First-principles data

| Crystal | Symmetry | System | lab value | Functional | Remark | Result |
|---|---|---|---|---|---|---|
| HgInAsSe | R3m | (101̄1) surface | - | r2SCAN+rVV10 | - | surface energy γ 0.6 J m-2 |
| cubic KTO | - | no spin | KTaO3 (perovskite, Pm-3m): formation enthalpy -1408 kJ/mol (powder, calorimetry) | r2SCAN+rVV10 | - | formation enthalpy -3.0 eV/atom |
| Ag₂CdSnTe₂Se₂ | Fmm2 | neutral Vac_Ag center | - | r2SCAN+rVV10 | - | net magnetic moment of the vacancy supercell relative to the pristine supercell 0.00 Bohr magnetons |
| PbPt₇(SO₄)₈ | P1̄ | (101̄) surface | - | r2SCAN | - | surface energy γ 0.4 J m-2 |
| Sr(N₃)₂ (strontium azide) | Fddd | - | - | HSE06 | - | theoretical smallest direct gap 5.05 eV; theoretical Eg (with SOC) 4.97 eV |
| PrAgSb₂ | P4/nmm | - | - | r2SCAN+rVV10 | - | formation enthalpy -0.8 eV/atom |
| alpha-Ta5Si3 | I4/mcm | interstitial N | - | r2SCAN | - | N binding energy (one added atom) 0.41 eV; effective volume of one added nitrogen atom 7.7 Å^3; change in total magnetic moment of the cell on adding one N atom 0.00 Bohr magnetons |
| Sr₄Zr₃TiO₁₂ | P2₁ | - | - | HSE06 | - | theoretical electronic band gap 4.7 eV |
| Sm₈Pd₇GaSb₁₆ | I4̄m2 | no spin | - | r2SCAN | - | mean atomic volume 24 Å³ per atom |
| perovskite-type CeRh₃B | - | (111) surface | - | r2SCAN+rVV10 | - | work function φ 4.2 eV |
| FeAlO₃ | R3̄ | - | FeAlO3 (orthorhombic, Pna21): saturation moment per atom 0.08 μB (powder, approximate, spontaneous magnetization per Fe) | HSE06 | - | maximum local magnetic moment 3.98 Bohr magnetons; saturation magnetisation μ_0M_s 0.00 T; energy by which FM order is favored over the best competing order -10 meV per magnetic atom |
| Cu2GeTeS2 | Cm | - | - | HSE06 | - | net magnetic moment μ 0.0 μ_B/atom |
| RbK₂TbV₂O₈ | P3̄m1 | - | - | HSE06 | 4f levels left out | theoretical smallest direct gap 5.10 eV |
| SiTe₂ (silicon ditelluride) | Fdd2 | - | - | r2SCAN+rVV10 | - | formation enthalpy -0.1 eV/atom |
| LaNi12B6 | Cmc21 | - | - | r2SCAN | - | elongation of the Wulff shape 1; particle flatness (Wulff model) 1.022; relative area of the most exposed facet family in the Wulff construction 14 %; mean surface energy of the equilibrium morphology 2.31 J m-2; nanoparticle formation energy (size 5 nm) -0.225 eV/atom; equilibrium crystal shape (ECS) sphericity Ψ 0.97 |
| Sb₄Te₃Se₃ | R3m | - | Sb2Se1.5Te1.5 (alloy): optical gap 0.09 eV (optical properties) | HSE06 | - | theoretical electronic band gap 0.2 eV |
| CuThSe | P4/nmm | - | - | r2SCAN | the magnetic order is undecided | net magnetic moment μ 0.2 μ_B/atom |
| LaSc₁₁Al₁₂N₂₄ | Pm | - | - | HSE06 | - | theoretical electronic band gap 3.8 eV |
| ScMg₂Ag | F4̄3m | (110) surface | - | r2SCAN | - | surface energy γ 1.1 J m-2 |
| MgAl₃₀N₃₂Po | P4̄3m | no spin | - | r2SCAN | - | calculated density 3.60 g cm⁻³; atomization energy per atom 5.59 eV/atom |
| Hf₂CuGe₄ | Cmcm | - | volume 16.57 Å³/atom (diffraction) | r2SCAN | - | mean atomic volume 17 Å³ per atom |
| BaAgTeF | P4/nmm | (112) surface | - | r2SCAN+rVV10 | - | surface energy γ 0.6 J m-2 |
| Y₅Re₂O₁₂ | C2/m | - | - | r2SCAN | - | calculated density 6.74 g cm⁻³; energy relative to competing phases -15 meV per atom; atomization energy per atom 6.86 eV/atom |
| BaCu₂Se₃ | Cmcm | - | - | r2SCAN+rVV10 | - | formation enthalpy -0.9 eV/atom |